{"compound": "MnP-type PdSi", "system": "point defect Zn_Pd, 1-in-16 replacement", "method": "DFT (r2SCAN)", "unit cell dimension a [Å]": 5.584, "lattice parameter b [Å]": 3.446, "unit cell dimension c [Å]": 6.150, "average distance from the dopant site to its 10 nearest neighbors [Å]": 2.671, "relative change in volume per atom [%]": 0.236}
{"compound": "ThOPo", "space_group": "P4/nmm", "system": "point defect Bi_Po, 1-in-8 replacement", "method": "DFT (PBEsol)", "unit cell dimension a [Å]": 4.126, "unit cell dimension c [Å]": 7.849, "average distance from the dopant site to its 8 nearest neighbors [Å]": 3.456, "relative change in volume per atom [%]": -6.784}
{"compound": "HfGeO4", "space_group": "P4/nbm", "system": "point defect Ti_Hf, 1-in-8 replacement", "method": "DFT (r2SCAN)", "unit cell dimension a [Å]": 5.083, "unit cell dimension c [Å]": 4.679, "average distance from the dopant site to its 8 nearest neighbors [Å]": 2.130, "relative change in volume per atom [%]": -1.117}
{"compound": "Pd8Ge", "space_group": "I4/mmm", "method": "DFT (r2SCAN)", "unit cell dimension a [Å]": 8.231, "unit cell dimension c [Å]": 3.936}
{"compound": "Ni7Pd2Fe", "space_group": "P2/m", "system": "point defect In_Pd, 1-in-6 replacement", "method": "DFT (r2SCAN)", "unit cell dimension a [Å]": 6.241, "lattice parameter b [Å]": 2.594, "unit cell dimension c [Å]": 7.524, "average distance from the dopant site to its 12 nearest neighbors [Å]": 2.639, "relative change in volume per atom [%]": 1.038}
{"compound": "PdNb2", "space_group": "P4/nmm", "system": "point defect Ag_Pd, 1-in-8 replacement", "method": "DFT (r2SCAN)", "unit cell dimension a [Å]": 3.306, "unit cell dimension c [Å]": 9.385, "average distance from the dopant site to its 14 nearest neighbors [Å]": 2.981, "relative change in volume per atom [%]": 0.551}
{"compound": "NbLaBa2O6", "space_group": "C2/m", "system": "point defect Te_Nb, 1-in-4 replacement", "method": "DFT (r2SCAN)", "unit cell dimension a [Å]": 10.56, "lattice parameter b [Å]": 6.110, "unit cell dimension c [Å]": 6.187, "average distance from the dopant site to its 6 nearest neighbors [Å]": 2.063, "relative change in volume per atom [%]": 0.846}
{"compound": "PdNi2Zn3", "space_group": "P4/mmm", "method": "DFT (r2SCAN)", "unit cell dimension a [Å]": 2.779, "unit cell dimension c [Å]": 9.609, "density [g/cm^3]": 9.397, "average nearest-neighbour interatomic distance [Å]": 2.510, "shortest interatomic contact [Å]": 2.481}
{"compound": "wurtzite BP", "space_group": "P6_3mc", "system": "point defect Sb_P, 1-in-36 replacement", "method": "DFT (r2SCAN)", "unit cell dimension a [Å]": 3.205, "unit cell dimension c [Å]": 5.318, "average distance from the dopant site to its 4 nearest neighbors [Å]": 2.160, "relative change in volume per atom [%]": 1.320}
{"compound": "A15 AlV3", "system": "point defect Mo_Al, 1-in-8 replacement", "method": "DFT (r2SCAN)", "unit cell dimension a [Å]": 4.787, "average distance from the dopant site to its 12 nearest neighbors [Å]": 2.680, "relative change in volume per atom [%]": 0.015}
{"compound": "HfBr2I2", "space_group": "P-1", "system": "point defect Cl_I, 1-in-12 replacement", "method": "r2SCAN+D3(BJ)", "unit cell dimension a [Å]": 6.945, "lattice parameter b [Å]": 7.087, "unit cell dimension c [Å]": 7.908, "average distance from the dopant site to its 2 nearest neighbors [Å]": 2.583, "relative change in volume per atom [%]": -1.105}
{"compound": "ZnInBr3", "space_group": "P1", "method": "DFT (PBEsol)", "unit cell dimension a [Å]": 6.479, "lattice parameter b [Å]": 6.597, "unit cell dimension c [Å]": 8.328}
{"compound": "Sr2PdCuAs2", "space_group": "P-6m2", "method": "DFT (r2SCAN)", "unit cell dimension a [Å]": 4.262, "unit cell dimension c [Å]": 8.801}
{"compound": "Zn2IrSr", "space_group": "R3m", "method": "DFT (PBEsol)", "unit cell dimension a [Å]": 4.336, "unit cell dimension c [Å]": 15.88}
{"compound": "CdKFr2F6", "space_group": "I4/m", "method": "DFT (r2SCAN)", "unit cell dimension a [Å]": 6.629, "unit cell dimension c [Å]": 9.378}
{"compound": "beta1-Cu3Al", "space_group": "Fm-3m", "system": "Ir substituting for Al, 1 in 8", "method": "DFT (r2SCAN)", "unit cell dimension a [Å]": 5.786, "average distance from the dopant site to its 8 nearest neighbors [Å]": 2.535, "relative change in volume per atom [%]": 0.181}
{"compound": "AlGaBAs3", "space_group": "Cm", "system": "point defect Si_As (site 1 of 3), 1-in-18 replacement", "method": "DFT (r2SCAN)", "unit cell dimension a [Å]": 12.65, "lattice parameter b [Å]": 3.738, "unit cell dimension c [Å]": 5.474, "average distance from the dopant site to its nearest neighbor [Å]": 2.015, "relative change in volume per atom [%]": -0.300}
{"compound": "monoclinic NbInO4", "system": "point defect Fe_In, 1-in-4 replacement", "method": "hybrid DFT (HSE06)", "unit cell dimension a [Å]": 4.790, "lattice parameter b [Å]": 5.759, "unit cell dimension c [Å]": 5.101, "average distance from the dopant site to its 6 nearest neighbors [Å]": 2.068, "relative change in volume per atom [%]": -2.384}
{"compound": "NiAl4", "space_group": "I4/mmm", "method": "DFT (r2SCAN)", "unit cell dimension a [Å]": 2.763, "unit cell dimension c [Å]": 18.78}
{"compound": "TiSc4N4", "space_group": "I4/m", "system": "point defect W_Sc, 1-in-16 replacement", "method": "DFT (r2SCAN)", "unit cell dimension a [Å]": 6.982, "unit cell dimension c [Å]": 4.480, "average distance from the dopant site to its 5 nearest neighbors [Å]": 2.218, "relative change in volume per atom [%]": -1.366}
{"compound": "A15 Nb3Ge", "system": "point defect Zn_Nb, 1-in-24 replacement", "method": "DFT (r2SCAN)", "unit cell dimension a [Å]": 5.140, "average distance from the dopant site to its 14 nearest neighbors [Å]": 3.013, "relative change in volume per atom [%]": -0.413}
{"compound": "thortveitite-type Sc2Ge2O7", "space_group": "C2/m", "method": "DFT (PBEsol)", "unit cell dimension a [Å]": 6.515, "lattice parameter b [Å]": 8.714, "unit cell dimension c [Å]": 4.929}
{"compound": "AuBa2P", "space_group": "R-3m", "method": "DFT (r2SCAN)", "unit cell dimension a [Å]": 4.707, "unit cell dimension c [Å]": 23.02}
{"compound": "clinopyroxene FeCaGe2O6", "method": "DFT (r2SCAN)", "unit cell dimension a [Å]": 10.28, "lattice parameter b [Å]": 8.897, "unit cell dimension c [Å]": 5.383, "density [g/cm^3]": 4.669, "average nearest-neighbour interatomic distance [Å]": 1.841, "lattice angle β of the conventional cell [degrees]": 103.1, "experimental value": "a = 10.178, b = 9.055, c = 5.432 Å (295 K, neutron powder diffraction, on the paper's own axes)"}